First-principles data

[r2SCAN+rVV10] Tl8Ca2N [P-3m1, trigonal]: highest plasma frequency of any direction = 5.38 eV, difference between the highest and the lowest plasma frequency = 4.01 eV
[r²SCAN] SrCd2Sb2 [P-3m1]: mean mass of the heavier carrier = 0.30 mₑ
[r²SCAN] Zr2PdH2 [I4/mmm]: volume = 12.9 Å³ per atom
[r2SCAN+D3] XeCl2 [P4_2/mnm, tetragonal]: energy of formation = -0.11 eV per atom
[r²SCAN] AlAgSiSe4 [I-4, tetragonal]: energy of formation = -0.64 eV per atom
[r2SCAN+rVV10] InZr2C MAX phase [P6_3/mmc, hexagonal]: energy of formation = -0.85 eV per atom
[r2SCAN+rVV10] PdK3H3 [P4/mmm, tetragonal]: energy of formation = -0.30 eV per atom
[r²SCAN] trigonal K2GeF6: energy of formation = -3.00 eV per atom [experimental value: formation enthalpy = -2603 kJ/mol, or -2.998 eV per atom (at 298 K, by solution calorimetry)]
[r²SCAN] CrP2 [Pnnm, orthorhombic], no spin: volume = 13.9 Å³ per atom
[r²SCAN] InBaGe [P3m1, trigonal]: density = 5.66 g/cm³, energy above competing phases = 31 meV/atom, cohesive energy = 3.38 eV/atom, states at Fermi level = 0.41 per eV per atom
[DD-r2SCANH with spin-orbit coupling] AgAlTe2 [I-42d]: calculated band gap = 2.19 eV [experimental value: band gap = 2.27 eV (chalcopyrite, 300 K)]
[r²SCAN] Cu4BaRaAs4 [P4/nmm, tetragonal]: volume = 21.4 Å³ per atom
[PBEsol, at 300 K with vibrations] SrB2C6 [P6/mmm, hexagonal]: volume at 300 K with vibrations by PBEsol = 12.45 Å³ per atom
[r2SCAN+rVV10] Pr3TiSb5 [P63/mcm]: spin polarisation of the current, negative for the minority spin = 0.0 %, root-mean-square Fermi velocity = 5.44 10⁵ m/s, lowest plasma frequency of any direction = 2.07 eV, resistivity times mean free path = 30.8 10⁻¹⁶ Ω m², resistivity times mean free path, along the best axis = 16.7 10⁻¹⁶ Ω m², resistivity times mean free path, along the worst axis = 53.3 10⁻¹⁶ Ω m²
[phonons alone in PBEsol, at 300 K] OsMoNb2 [Fm-3m, cubic]: mean free path of electrons at 300 K = 17.9 nm
[r2SCAN, of the electrons alone, at long wavelengths] TaKO2Cl2 [P4/mmm, tetragonal]: refractive index = 1.939, birefringence = 0.164
[GGA-PBEsol] SbS2 [R-3m]: logarithmic mean energy of the phonons that couple = 12.6 meV, London penetration depth without defects = 74 nm, coherence length without defects = 21 nm, spread of the superconducting gap over the Fermi surface = 62 %, product of λ and the phonons' mean square energy = 298 meV²
[GGA-PBEsol] Pd2ThSi2 [I4/mmm, tetragonal], (103) surface plane: surface energy = 1.55 J/m²
[r²SCAN] VCaNaO4 [P2_1, monoclinic], no spin: volume = 14.9 Å³ per atom [experimental value: VCaNaO4 (Cmcm): volume = 13.80 Å³/atom (diffraction)]
[r2SCAN+rVV10] BaSeS [Cc, monoclinic]: energy of formation = -1.64 eV per atom
[GGA-PBEsol] GaTaIr2 [I4/mmm, tetragonal]: net moment = 0.00 μB per atom
[r²SCAN] PdCa2LiH6 [Fm-3m, cubic]: net moment = 0.00 μB per atom
[r2SCAN+rVV10] GaB2F7 [P1]: calculated band gap = 5.77 eV
[r²SCAN] rock salt AgO: volume = 12.3 Å³ per atom [experimental value: AgO (C2/c): volume = 13.31 Å³/atom (diffraction)]
[r2SCAN with independent particles and HSE06's gap, where absorption reaches 1 per μm] ScSCl [Pmmn, orthorhombic] (remark: 0.30 eV above the gap): photon energy at which absorption reaches 1 per μm = 3.44 eV
[r2SCAN+rVV10] LaIBr2 [Pmmn, orthorhombic]: energy of formation = -2.08 eV per atom
[r²SCAN] Pb2TmNa [P4/mmm, tetragonal]: density = 9.08 g/cm³, energy above competing phases = 69 meV/atom, states at Fermi level = 0.52 per eV per atom
[r2SCAN+rVV10] tetragonal AuCsI3 perovskite [I4/mmm, tetragonal]: holes' distance to the next band at their edge = 0.57 eV, electrons' least distance to the next band, among the states near their edge = 1.86 eV, holes' least distance to the next band, among the states near their edge = 0.39 eV, greater of the two carriers' density-of-states masses = 1.30 mₑ
[r²SCAN] PaBiO4 [R-3m, rhombohedral]: electronic permittivity = 6.19, lowest optical vibration at Γ = 51 cm⁻¹, highest vibration at Γ, with the longitudinal shift = 592 cm⁻¹
[GGA-PBE] YLaO3 [R3c, rhombohedral]: volume = 16.0 Å³ per atom
[r2SCAN+rVV10] CaBaAs2O7 [P-1, triclinic]: net moment = 0.00 μB per atom
[DD-r2SCANH with spin-orbit coupling] Ag2Te [Cmcm, orthorhombic]: calculated band gap = 1.32 eV [experimental value: Ag2Te (P21/c): band gap = 0.06 eV]